Computed values

We ran PBEsol on cristobalite-type boron arsenate and found that its lattice parameter a is 4.523 Å, its c-axis length is 6.809 Å, its density is 3.570 g/cm^3, its mean nearest-neighbour distance is 1.513 Å, its shortest center-to-vertex distance in the O coordination polyhedron is 1.473 Å and its longest center-to-vertex distance in the O coordination polyhedron is 1.473 Å. In the lab, BAsO4 (I-4) shows a = 4.466, c = 6.814 Å (diffraction) and a density of 3.64 g/cm³ (tetragonal, 298 K).